formula; symmetry; system; experiment; functional; remark; result
tetragonal Mg2In; #139; -; -; DFT (PBEsol); without LO-TO splitting; highest zone-center phonon frequency 215 cm⁻¹
tetragonal Mo2Ga; #139; -; -; PET-MAD-S 1.6 (machine-learned potential); -; bulk modulus 164 GPa
cubic Si; #206; +2.4% [111] uniaxial strain; unstrained Si (Ia-3): volume = 18.26 Å³/atom (diffraction); GFN1-xTB (tight binding); -; volume 20 Å³ per atom
Rh2Sb; P63/mmc; -; Rh2Sb (Pnma): volume = 15.89 Å³/atom (diffraction); DFT (PBEsol); -; volume 17 Å³ per atom
monoclinic GaAl2Te3; #12; -; -; r2SCAN+D4; -; volume 32 Å³ per atom
orthorhombic Ba2TiOS3; #71; -; -; r2SCAN meta-GGA; -; volume 23 Å³ per atom
triclinic SrYF5; #2; -; -; DFT (PBEsol); -; "density 3.857 g/cm³; mean distance to the nearest neighbour 2.211 Å; lattice constant a 3.616 Å; lattice constant b 4.563 Å; lattice constant c 7.722 Å; mean distance from the Y site to its 4 nearest neighbours 2.182 Å"
tetragonal MgAu2GeO4; #82; cell parameters taken from MgAg2GeO4; -; HISS; doubtful; theoretical smallest direct gap 1.284 eV
rhombohedral SrPbF6; #148; shear strain of +6.75% between the [1-100] and [11-20] directions; -; HSE06 hybrid DFT; -; theoretical smallest direct gap 6.043 eV
monoclinic VSi2I6; #12; -; -; PBEsol+SOC; -; theoretical band gap 0.7 eV
In2CrN3; C2/m; -; -; DFT (PBEsol); doubtful: the gap is so narrow that the bands may be inverted; mean electron effective mass 0.33 electron masses
orthorhombic Ga2Se3; #62; -; -; r2SCAN+rVV10; -; "density 4.835 g/cm³; mean distance to the nearest neighbour 2.397 Å; lattice constant a 13.69 Å; lattice constant b 3.688 Å; lattice constant c 10.24 Å; mean distance from the Ga site to its first shell of neighbours 2.494 Å"
tetragonal Ca2AgIn; #123; -; -; HSE06 hybrid DFT; doubtful; mean Fermi velocity 4.778 10⁵ m/s
NaAlSe2; I-42d; -; -; r2SCAN meta-GGA; -; "lowest optical phonon at the zone centre (negative if imaginary) 62.40 cm⁻¹; mean electronic relative permittivity 4.303; long-wavelength refractive index (mean over directions) 2.074; birefringence (extraordinary less ordinary index) 0.003"
tetragonal Y2BiO2; #139; +1.5% [100] uniaxial strain; -; r2SCAN meta-GGA; doubtful: the k-mesh, or the interpolation on it, may be too coarse; volume 20 Å³ per atom
orthorhombic RuNiCu2Al4; #47; -; -; MS2; -; volume 13 Å³ per atom